Computed values

We ran r2SCAN on ordered Sn2ZnS1.5Se1.5 (space group C2/m, No. 12) (pressurized to 3 GPa) and found that its a-axis lattice constant is 20.65 Å, its length of lattice vector b is 3.929 Å, its lattice constant c is 6.912 Å, its ρ is 5.888 g/cc, its ⟨d_NN⟩ is 2.726 Å and its shortest center-to-vertex distance in the S coordination polyhedron is 2.528 Å.
We ran r2SCAN on Ag1 Mg4 Pd2 Rh1 (space group R-3m, No. 166) and found that its a-axis lattice constant is 4.479 Å, its lattice constant c is 21.95 Å, its ρ is 6.802 g/cc and its ⟨d_NN⟩ is 2.686 Å.
When Ir7 Ni1 (space group Fm-3m, No. 225) is calculated with PBEsol, the a-axis lattice constant is 7.607 Å, the ρ is 21.19 g/cc and the ⟨d_NN⟩ is 2.690 Å.
We ran r2SCAN on Al8 As1 N2 P4 Sb1 (space group Amm2, No. 38) (-0.75% [001] uniaxial strain) and found that its a-axis lattice constant is 7.663 Å, its length of lattice vector b is 7.487 Å, its lattice constant c is 10.29 Å, its ρ is 3.174 g/cc, its ⟨d_NN⟩ is 2.164 Å and its shortest center-to-vertex distance in the P coordination polyhedron is 2.335 Å.
We ran r2SCAN on stannite Cu2ZnSiS4 (space group I-42m) (-1.6% biaxial strain in the (110) plane) and found that its a-axis lattice constant is 5.216 Å, its lattice constant c is 10.32 Å, its ρ is 4.129 g/cc, its ⟨d_NN⟩ is 2.194 Å, its shortest center-to-vertex distance in the Zn coordination polyhedron is 2.327 Å and its largest Zn–ligand distance in the first coordination shell is 2.356 Å. Experimentally, unstrained Cu2ZnSiS4 (wurtz-stannite, Pmn21) has a density of 3.968 g/cm³ (300 K, X-ray).
We ran HSE06 on Ge1 O4 Ti1 (space group I-4, No. 82) (-0.75% (001) biaxial strain) and found that its a-axis lattice constant is 5.583 Å, its lattice constant c is 8.112 Å, its ρ is 2.423 g/cc, its ⟨d_NN⟩ is 1.744 Å, its shortest center-to-vertex distance in the O coordination polyhedron is 1.734 Å and its largest O–ligand distance in the first coordination shell is 1.792 Å.
We ran r2SCAN on Ag1 Lu1 Si1 (space group P-62m, No. 189) and found that its a-axis lattice constant is 6.909 Å, its lattice constant c is 4.119 Å, its ρ is 9.096 g/cc and its ⟨d_NN⟩ is 2.727 Å. Experimentally, Ag1 Lu1 Si1 (P-62m) has a = 6.923, c = 4.11 Å.
We ran r2SCAN on La2Pt3ZnSn4 (space group P-4m2) (+1.5% biaxial strain in the (001) plane) and found that its a-axis lattice constant is 4.645 Å, its lattice constant c is 10.68 Å, its ρ is 10.11 g/cc, its ⟨d_NN⟩ is 2.820 Å, its shortest center-to-vertex distance in the Sn coordination polyhedron is 2.617 Å and its largest Sn–ligand distance in the first coordination shell is 2.712 Å.
When Mn2 Pd5 Sb1 (space group I4/mmm, No. 139) is calculated with r2SCAN, the a-axis lattice constant is 4.010 Å, the lattice constant c is 15.40 Å, the ρ is 10.24 g/cc and the ⟨d_NN⟩ is 2.718 Å.
When S2 Se1 Te3 Zn6 (space group P1, No. 1) is calculated with HSE06, the a-axis lattice constant is 7.122 Å, the length of lattice vector b is 7.138 Å, the lattice constant c is 7.139 Å, the ρ is 5.143 g/cc, the ⟨d_NN⟩ is 2.443 Å and the shortest center-to-vertex distance in the S coordination polyhedron is 2.342 Å.
When As2 In3 Sb1 (space group P-3m1, No. 164) (+1.2% [0001] uniaxial strain) is calculated with r2SCAN, the a-axis lattice constant is 4.049 Å, the lattice constant c is 10.51 Å, the ρ is 6.856 g/cc, the ⟨d_NN⟩ is 2.862 Å, the shortest center-to-vertex distance in the Sb coordination polyhedron is 3.098 Å and the largest Sb–ligand distance in the first coordination shell is 3.098 Å.
We ran r²SCAN+rVV10 on Pt1 S8 Sn1 Ti2 (space group P3m1, No. 156) (-0.8% (0001) biaxial strain) and found that its a-axis lattice constant is 3.488 Å, its lattice constant c is 22.88 Å, its ρ is 4.587 g/cc, its ⟨d_NN⟩ is 2.445 Å, its shortest center-to-vertex distance in the Pt coordination polyhedron is 2.377 Å and its largest Pt–ligand distance in the first coordination shell is 2.378 Å.
When Hf1 In3 Ti12 (space group Imm2, No. 44) is calculated with r2SCAN, the a-axis lattice constant is 5.956 Å, the length of lattice vector b is 9.555 Å, the lattice constant c is 10.24 Å, the ρ is 6.254 g/cc, the ⟨d_NN⟩ is 2.913 Å and the shortest center-to-vertex distance in the Hf coordination polyhedron is 2.936 Å.
We ran HSE06+D3 on α-carbon monoxide (space group P213, No. 198) (pressurized to 2 GPa) and found that its a-axis lattice constant is 5.146 Å, its ρ is 1.365 g/cc, its ⟨d_NN⟩ is 1.130 Å, its shortest center-to-vertex distance in the C coordination polyhedron is 1.130 Å, its largest C–ligand distance in the first coordination shell is 1.130 Å and its ΔV/V_0 is -22.78 %. In experiments on CO (P213) at ambient pressure, a = 5.64 Å (X-ray diffraction). In experiments on CO (solid, P213) at ambient pressure, the density is 1.05 g/cm³ (corrected to 0 K).
We ran r2SCAN on ordered Ta2.75Nb0.25Cr (space group Pm-3m, No. 221) (+2% [111] uniaxial strain) and found that its a-axis lattice constant is 6.406 Å, its ρ is 14.48 g/cc, its ⟨d_NN⟩ is 2.752 Å, its shortest center-to-vertex distance in the Nb coordination polyhedron is 2.751 Å, its largest Nb–ligand distance in the first coordination shell is 2.811 Å and its mean ε_trans is -0.817 %.
When Cr1 Mg1 Rh2 (space group P4/mmm, No. 123) is calculated with r2SCAN, the a-axis lattice constant is 3.033 Å, the lattice constant c is 6.160 Å, the ρ is 8.269 g/cc and the ⟨d_NN⟩ is 2.613 Å.
We ran r2SCAN on Al1 Fe2 Zn1 (space group I4/mmm, No. 139) (without spin polarization) and found that its a-axis lattice constant is 3.559 Å, its lattice constant c is 14.96 Å, its ρ is 7.149 g/cc and its ⟨d_NN⟩ is 2.469 Å.
When Co5 Hf1 (space group F-43m, No. 216) is calculated with r2SCAN, the a-axis lattice constant is 6.691 Å, the ρ is 10.49 g/cc and the ⟨d_NN⟩ is 2.500 Å.
When Ta3Sn (space group Pm-3n) (+3% uniaxial strain along [111]) is calculated with r2SCAN, the a-axis lattice constant is 5.311 Å, the ρ is 14.69 g/cc, the ⟨d_NN⟩ is 2.735 Å, the shortest center-to-vertex distance in the Sn coordination polyhedron is 2.968 Å, the largest Sn–ligand distance in the first coordination shell is 2.970 Å and the mean ε_trans is -1.192 %. In experiments on unstrained Ta3Sn (A15, Pm-3n), a = 5.276 Å.
We ran PBEsol on Hf4Mn (space group Ibam) (+0.5% biaxial strain in the (001) plane) and found that its a-axis lattice constant is 5.809 Å, its length of lattice vector b is 12.70 Å, its lattice constant c is 5.305 Å, its ρ is 13.04 g/cc, its ⟨d_NN⟩ is 2.642 Å and its shortest center-to-vertex distance in the Hf coordination polyhedron is 2.563 Å.
We ran r2SCAN on Al1 V3 (space group Cmcm, No. 63) and found that its a-axis lattice constant is 5.848 Å, its length of lattice vector b is 8.786 Å, its lattice constant c is 4.264 Å, its ρ is 5.450 g/cc and its ⟨d_NN⟩ is 2.569 Å.
When NaAlTe2 (space group P-3m1) is calculated with PBEsol, the a-axis lattice constant is 4.051 Å, the lattice constant c is 7.457 Å, the ρ is 4.782 g/cc and the ⟨d_NN⟩ is 2.901 Å.
We ran r2SCAN on Au1 Pt3 Si6 (space group R-3m, No. 166) and found that its a-axis lattice constant is 3.976 Å, its lattice constant c is 36.01 Å, its ρ is 9.609 g/cc and its ⟨d_NN⟩ is 2.478 Å.
We ran r2SCAN on C1 Ge3 Si6 (space group R3m, No. 160) (-1% (0001) biaxial strain) and found that its a-axis lattice constant is 3.723 Å, its lattice constant c is 46.41 Å, its ρ is 3.563 g/cc, its ⟨d_NN⟩ is 2.230 Å, its shortest center-to-vertex distance in the Si coordination polyhedron is 1.912 Å and its largest Si–ligand distance in the first coordination shell is 2.384 Å.